| Formula | Symmetry | System | observed | Theory | Remark | Theoretical band gap [eV] |
|---|---|---|---|---|---|---|
| SnMoS₄ | P6̄m2 | +1% biaxial strain in the (0001) plane | - | PBE+D3(BJ) | doubtful: the gap is so narrow that the bands may be crossed or inverted | 0.05 |
| ZrWO₅ | Pm | - | - | LAK | - | 1.10 |
| ordered Zr₀.₅Ti₀.₅O₂ | I4̄m2 | +1% biaxial strain in the (001) plane | unstrained Zr0.5Ti0.5O2 (alloy, Pbcn): band gap 3.65 eV (diffuse reflectance at room temperature) | HSE | - | 3.73 |
| InS | C2/m | +3% biaxial strain in the (010) plane, other dimensions held | unstrained InS (β, orthorhombic, Pnnm): band gap 2.07 eV (indirect) | GW (G0W0@PBE) | - | 1.20 |
| rock-salt TlBr | Fm-3m | +2.4% uniaxial strain along [001] | unstrained TlBr (cubic, Pm-3m): band gap 2.68 eV (298 K) | GGA-PBE | - | 2.34 |
| CuCr₂S₄ | Fd3̄m | at 1.5 GPa | CuCr2S4 (spinel, Fd-3m) at ambient pressure: band gap 0 eV (metallic, no gap) | HSEsol | - | 0.00 |
| LiAgTaNbO₆ | R3 | - | - | HSE06@PBE | - | 4.09 |
| CuAlCl4 | P-42c | - | optical gap 4.3 eV (powder, diffuse reflectance edge) | HSE | - | 4.50 |
| Sn3GeO8 | Immm | - | - | GGA-PBEsol | - | 0.57 |
| BaCdSb2 | I4/mmm | -4.5% biaxial strain in the (001) plane | - | GGA-PBEsol | - | 0.00 |
| C54 RuAl₂ | - | +2% uniaxial strain along [100], other dimensions held | unstrained RuAl2 (Fddd): band gap 0.3 eV (polycrystal, 95% dense, Arrhenius fit of resistivity above 500 K) | MS2 | - | 0.26 |
| BiSb₃SeTe₅ | Cm | -3% biaxial strain in the (001) plane, other dimensions held | - | HSE03 | - | 0.26 |